Calculated properties

ordered Cs2CaTe1.5S0.5 (space group Cm) / HSE12 / calculated band gap 3.2 eV
Hf2N2S (space group P-3m1), P = 8 GPa / HSE06 / calculated band gap 1.8 eV
KLi2Sb (space group R-3m) / r2SCAN / calculated band gap 1.1 eV
SbNS2F6 (space group C2/m), P = 3 GPa / HSE06+D3(BJ) / calculated band gap 3.3 eV
LiNaZnS2 (space group C2/c) / PBEsol / calculated band gap 2.8 eV [measured: LiNaZnS2 (alloy, P-3m1): band gap = 3.41 eV (UV-Vis transmission)]
Sr2K2NiO2Te2 (space group I4/mmm) / r2SCAN (remark: not the ground state; doubtful: the gap is so narrow that the bands may be crossed or inverted) / calculated band gap 0.0 eV
K3AuO2 (space group Ibam), constrained to the K3AgO2 lattice / HSE06 / calculated band gap 3.4 eV
NbMoSi4 (space group C2/m), P = 3 GPa / r2SCAN / calculated band gap 0.0 eV
ordered AgInS1.5Se0.5 (space group C2) / r2SCANh / calculated band gap 1.3 eV
ordered ZnSn0.5Si0.5As2 (space group I-4) / HSE06 / calculated band gap 1.4 eV
Ag2ZnSiS2TeSe (space group Cm) / DD-r2SCANH / calculated band gap 1.4 eV
Fe6Al3VSi2 (space group Cmmm), uniaxial strain ε = +1.6% along [001] / PBEsol / calculated band gap 0.0 eV